{"compound": "bct In", "method": "r2SCAN", "atomic volume [Å^3/atom]": 26.2, "expt.": "volume 26.14 Å³/atom (diffraction)"}
{"compound": "HfFe₂O₄", "space_group": "No. 227", "method": "PBE", "electronic density of states near the Fermi level (within about 0.4 eV) [states/eV per atom]": 0.563, "spin polarization near the Fermi level [%]": -99.89, "largest atomic spin magnetic moment [Bohr magnetons]": 3.518}
{"compound": "ordered Zr₀.₅Ti₀.₅PCl", "space_group": "No. 6", "system": "sheet, 2-layer slab", "method": "rVV10", "cleaving energy [J/m2]": 0.37}
{"compound": "ordered Ga₀.₈Al₀.₁In₀.₁As", "space_group": "No. 81", "method": "PBE+D3(BJ)", "m_e* [m₀]": 0.03}
{"compound": "ordered CrMo₀.₂₅W₀.₇₅N₂", "space_group": "No. 164", "method": "PET-OMat-S (machine-learned potential)", "B_0 [GPa]": 280}
{"compound": "α-cristobalite SiO₂", "space_group": "No. 96", "system": "(1 0 0) facet, t_film = 7.6 Å", "method": "PBEsol", "mean nearest-neighbor separation [angstrom]": 1.624, "slab thickness between the outermost nuclei [angstrom]": 4.578, "separation of the closest pair of atoms [angstrom]": 1.618}
{"compound": "TiSc₂SiO₇", "space_group": "No. 8", "system": "neutral V_{Sc}, 33-atom supercell", "method": "r2SCAN", "calculated widest gap in the density of states around E_F [eV]": 3.042, "calculated E_gap (HOMO-LUMO) [eV]": 0.387}
{"compound": "trigonal BaSi₂", "space_group": "No. 164", "system": "neutral Baᵢ, 54-atom supercell", "method": "r²SCAN+D4", "electronic density of states near the Fermi level (within about 0.4 eV) [states/eV per atom]": 0.347}
{"compound": "ordered Sc₀.₅Al₀.₅N", "space_group": "No. 156", "system": "(112̄0) facet, t_film = 10.0 Å", "method": "HSE06", "calculated direct gap E_g,dir [eV]": 3.200}
{"compound": "AlLiS₂", "space_group": "No. 156", "system": "(112̄0) facet, t_film = 9.4 Å", "method": "HSE03", "calculated direct gap E_g,dir [eV]": 3.364}
{"compound": "SiC", "space_group": "No. 160", "system": "P_{Si}, -1% biaxial strain in the (111) plane, 1/16 doping", "method": "PBE+D3(BJ)", "remark": "doubtful: it includes the strain energy of another functional's geometry", "substitution energy [eV]": 1.79}
{"compound": "HfNbCN", "space_group": "P4/mmm", "method": "BLYP", "electronic density of states near the Fermi level (within about 0.4 eV) [states/eV per atom]": 0.392}